DFT-PBEsol gives Sr2SiO4 [P21/m, monoclinic] (at 4 gigapascals) an atomic volume of 14 Å³/atom.

PET-OMat-S (machine-learned potential) gives Y2LuCd3 [P-3m1] an atomic volume of 26 Å³/atom.

DFT-PBEsol gives SnCa2GeAs4 [I-4, tetragonal] an atomic volume of 27 Å³/atom.

optB88-vdW gives PdHf2Mg2 [I4/mmm, tetragonal] an atomic volume of 20 Å³/atom.

DFT-PBEsol gives Ga3Ti4Y4Ge [I4mm, tetragonal] an atomic volume of 21 Å³/atom.

DFT-r2SCAN gives InB3P2Sb2 [C2, monoclinic] an atomic volume of 18 Å³/atom.

DFT-r2SCAN predicts that BeBa2N2 [I4/mmm, tetragonal] (+0.75% axial strain in the [100] direction) has an atomic volume of 21 Å³/atom.

DFT (LDA) predicts that RbCd4P2As [R-3m] (+1.5% biaxial strain in the (0001) plane) has an atomic volume of 25 Å³/atom.

DFT-HSE06 predicts that AlSr3O [Pm-3m, cubic] has an atomic volume of 28 Å³/atom.

DFT-HSE06 gives CsSbO2 [C2/c, monoclinic] an atomic volume of 25 Å³/atom.

rVV10 predicts that Pt3SeS3Te2 [P3m1] (+1.2% biaxial strain in the (0001) plane) has an atomic volume of 22 Å³/atom.

DFT-PBEsol gives Al6Si5 [R-3c, rhombohedral] ((0001)-plane biaxial strain: -1.6%) an atomic volume of 19 Å³/atom.

r2SCAN+SOC predicts that HfAu2Al [P63/mmc] has an atomic volume of 18 Å³/atom.

DFT-r2SCAN predicts that Sc2HfCu [P4/mmm] has an atomic volume of 20 Å³/atom.

DFT-r2SCAN predicts that MnCr2Zr [F-43m, cubic] has an atomic volume of 13 Å³/atom.

PET-OMAD-S (machine-learned potential) predicts that Al2Ga2NP3 [C2, monoclinic] has an atomic volume of 17 Å³/atom.

DFT-r2SCAN gives rock-salt SrO [Fm-3m, cubic] an atomic volume of 17 Å³/atom. Measurements on SrO (Fm-3m) find a volume of 17.01 Å³/atom (diffraction).

optB88-vdW gives PdGeSi [I4mm] an atomic volume of 17 Å³/atom.

DFT-r2SCAN gives NaHSe [P21/m, monoclinic] an atomic volume of 19 Å³/atom.

DFT-PBEsol gives Mg4S2SeTe [Amm2, orthorhombic] an atomic volume of 26 Å³/atom.

MACE-MPA-0 (machine-learned potential) gives Nb2MgS6 [C2/m, monoclinic] (remark: doubtful: it relaxed to a cell whose proportions differ from the given one's by over 8%) an atomic volume of 26 Å³/atom.

DFT-PBEsol gives CoPt2Ni [P2/m] (+2.4% biaxial strain in the (001) plane) an atomic volume of 13 Å³/atom.

r2SCAN+D3(BJ)-ATM gives InAgTe2 [C2, monoclinic] an atomic volume of 34 Å³/atom. When InAgTe2 (I-42d) is measured, the volume is 33.02 Å³/atom (diffraction).

PBEsol+D3 gives BaSe2S [P-421m, tetragonal] (-3% axial strain in the [100] direction) an atomic volume of 26 Å³/atom.

DFT-r2SCAN gives RhY2Si2 [P4/mbm, tetragonal] an atomic volume of 19 Å³/atom.

DFT-r2SCAN gives GaY4Si3 [Cm, monoclinic] an atomic volume of 22 Å³/atom.

vdW-DF2 predicts that Zn3CdSe4 [Pm, monoclinic] has an atomic volume of 27 Å³/atom.

HISS gives SnGe [Cm, monoclinic] an atomic volume of 27 Å³/atom.

DFT-r2SCAN predicts that GaAl3Te4 [Pm-3m, cubic] has an atomic volume of 25 Å³/atom.

MACE-MPA-0 (machine-learned potential) predicts that Ga5InP3As3 [P3m1, trigonal] has an atomic volume of 23 Å³/atom.

MACE-MPA-0 (machine-learned potential) predicts that Cd3N2 [P63/mmc, hexagonal] has an atomic volume of 17 Å³/atom.

PET-OMAD-S (machine-learned potential) gives In4BNP4 [Cm, monoclinic] an atomic volume of 20 Å³/atom.